Crystal & Symmetry & Case & Method & Remark & Theoretical electronic band gap [eV] & measured \\
\hline
rhombohedral CdTiO₃ & - & - & PBE+U & - & 3.22 & CdTiO3 (R-3): band gap = 3.98 eV (film, 125.07 nm, UV-Vis transmission) \\
Ga₂CS & R3m, no. 160 & - & PBEsol & - & 0.77 & - \\
lonsdaleite Ge & - & +2.4% uniaxial strain along [11-20], other dimensions held & AM05 & - & 0.00 & - \\
MgCdPb2O4 & P4mm & - & r2SCAN+rVV10 & - & 1.14 & - \\
NaZnHCl₂ & Pmmm, no. 47 & at 15 GPa & HSE06@PBE & - & 3.45 & - \\
Fe₃Pt₄Ni₅ & Pmmm, no. 47 & +2.4% uniaxial strain along [001], other dimensions held & LDA & - & 0.00 & - \\
beta-GaS & P6₃/mmc, no. 194 & -1.5% uniaxial strain along [1-100] & HSE06@PBE & - & 2.18 & unstrained GaS (P63/mmc): band gap = 2.5 eV \\
ordered Sc₀.₅Al₀.₅N & P4/mmm, no. 123 & -0.8% biaxial strain in the (100) plane & GW (G₀W₀@PBEsol) & - & 1.67 & - \\
ordered In₀.₇₅Ga₀.₂₅P₀.₂₅As₀.₇₅ & Pmm2, no. 25 & -3% biaxial strain in the (001) plane, other dimensions held & PBEsol & - & 0.21 & - \\
ordered Cd₀.₅Zn₀.₅Se₀.₅Te₀.₅ & P3m1, no. 156 & - & HSE06 & - & 1.51 & - \\
YLiOTe & P3m1, no. 156 & - & GW (G₀W₀@PBE) & - & 1.33 & - \\
Ru3Ir & Pmm2 & +1.5% biaxial strain in the (010) plane, other dimensions held & LDA (VWN) & - & 0.00 & - \\
CsCl-type RhZr & - & on the lattice of CuZr & revPBE & - & 0.00 & unstrained RhZr (phase not stated): band gap = 0 eV (a metal, no gap) \\
Sc2AlInN4 & Imma & Imma order with 62% unlike pairs & PBEsol & - & 0.63 & - \\
HfGeSiO₆ & P2, no. 3 & - & PBE & - & 4.36 & - \\
Co₄NiAl₅ & P4/m, no. 83 & - & TPSS & - & 0.00 & - \\
NaI & Pm3̄m, no. 221 & - & GW (G₀W₀@PBEsol) & - & 4.07 & NaI (Fm-3m): band gap = 5.8 eV \\
TiSiC₂ & P3m1, no. 156 & - & GW (G₀W₀@PBE) & - & 1.78 & - \\
FeTaS₄ & P6̄m2, no. 187 & at 0.5 GPa & PBEsol & - & 0.00 & - \\
ordered GeS₁.₅Se₀.₅ & - & nanosheet & r²SCAN & - & 0.53 & - \\
ScYN₂ & P2/m, no. 10 & - & LDA & - & 0.00 & - \\
TlGeI3 & R3m & - & LDA & - & 0.97 & - \\
TiW & Cmmm, no. 65 & -3% biaxial strain in the (001) plane & LDA & - & 0.00 & - \\
InSbTe₃ & - & nanosheet, +0.75% biaxial strain in its plane & PW91 & - & 0.33 & - \\
LuBiAl2O6 & P4/mmm & - & HSE06@PBE & - & 4.40 & - \\
ordered Cd₀.₈Hg₀.₂Te & Imm2, no. 44 & - & GLLB-SC & - & 0.74 & Cd0.8Hg0.2Te (alloy, F-43m): band gap = 1.05 eV (300 K, optical transmission) \\
Ba2NbTiO6 & P4/mmm & +2% biaxial strain in the (110) plane & LDA & - & 0.00 & - \\
PbO & - & nanosheet & HSE06@PBE & - & 3.36 & - \\
HgTe & F-43m & - & r2SCAN+rVV10 & - & 0.00 & band gap = 0.0 eV (300 K) \\
ordered W₀.₅Mo₀.₅Se₂ & - & nanosheet & r²SCAN & doubtful: the gap is so narrow that the bands may be crossed or inverted & 0.06 & - \\
ZrSi5C6 & P3m1 & - & HSE06 & - & 1.30 & - \\
Hf₃Zr₃AlSn & R3̄, no. 148 & - & LAK & - & 0.00 & - \\